DFT results

crystal; space group; case; expt.; functional; remark; result
cesium monosilicide (001) surface; Cmcm; film 11.7 angstroms in thickness; -; SCAN; -; computed band gap 0.00 eV
Al2PAs (110) surface; Pmn21; film 3.4 angstroms in thickness; -; r²SCAN; -; surface energy 0.66 J/m²
Mo3WS8; Cm; sheet, 1 ML; -; r²SCAN+D3(BJ); -; electron affinity 4.26 eV
GaIn2As3 (100) surface; Imm2; film 6.4 angstroms in thickness; -; PBE; -; "mean distance to the nearest neighbour 2.553 Å; distance between the film's outermost nuclei 4.821 Å; shortest distance between two atoms 2.458 Å"
Ga3Al9O16N2; P1; middle pair; -; r²SCAN+D3(BJ); -; "net spin moment of the cell 2 μB; largest spin moment on one atom 0.615 μB"
r-boron nitride; R3m; sheet, layer count 3; BN (R3m): optical gap 6.15 eV (film, 1 layer, 4 K, deep-UV reflectance contrast); r²SCAN; -; computed band gap 4.80 eV
Mo2SbS2; P21/m; -; -; PBE; -; formation energy -0.55 eV per atom
rock-salt lanthanum monosulfide (001) surface; -; film 11.6 angstroms in thickness; -; PBE; -; density of states within about 0.2 eV of the Fermi level 0.561 states/eV per atom
MoHfN2 (11-20) surface; P-6m2; film 7.4 angstroms in thickness; -; r²SCAN; -; surface energy 1.66 J/m²
AlInSc2N4; P2/m; (001) biaxial strain ε_∥ = -0.5%, ordered-cell indexing; -; HSE06; -; "computed widest gap near the Fermi level 2.622 eV; computed gap between filled and empty levels 2.622 eV"
WGeSi; -; (100) film, thickness ≈ 8 Å; -; PBE; -; work function 4.86 eV
nickel; -; (111) film, ~10 Å thick, outermost Ni replaced by Co; -; PBEsol; -; "density of states within about 0.2 eV of the Fermi level 1.268 states/eV per atom; spin polarisation near the Fermi level -73.77 %; largest spin moment on one atom 1.776 μB"
silver tantalate; R-3c; Mo_{Ta} defect, 1 out of 8; -; SCAN; doubtful: it includes the strain energy of another functional's geometry; substitution energy 3.97 eV
TiHfSi4; F222; W_{Hf} defect, 1 out of 6; -; PET-OMAD-S (machine-learned potential); -; substitution energy 0.29 eV
titanium dioxide; -; (001) film, ~9 Å thick, outermost O replaced by S; -; PW91; -; computed band gap 2.00 eV
NbW2MoSe8; Pmm2; -; -; GFN1-xTB (tight binding); -; density of states within about 0.4 eV of the Fermi level 0.306 states/eV per atom
Si2CGe; P3m1; -; -; PBE; -; density of states within about 0.2 eV of the Fermi level 0.242 states/eV per atom
NbTaAsP; Pc; -; -; PBE; -; formation energy -0.78 eV per atom
TaHfC2; P4/mmm; O_{C} defect (next to 2 Hf and 4 Ta), 1 out of 16; -; r²SCAN; doubtful; substitution energy -3.08 eV
cadmium aluminum selenide; C2; -; CdAl2Se4 (I-4): volume 25.20 Å³/atom (diffraction); r²SCAN; -; volume 26.0 Å³ per atom
CuAu-ordered InGaSb2; P-4m2; -; -; PBE; -; "lattice constant a 4.535 Å; lattice constant c 6.466 Å"
Ge2SnSiO8; P1; -; -; MACE-MPA-0 (machine-learned potential); -; volume 17.2 Å³ per atom
moncheite (platinum ditelluride); -; Bi_{Te} defect, 1 out of 18; -; rev-vdW-DF2; -; density of states within about 0.4 eV of the Fermi level 0.349 states/eV per atom
Al2InSb3; P3m1; -; -; r²SCAN; -; computed band gap 1.11 eV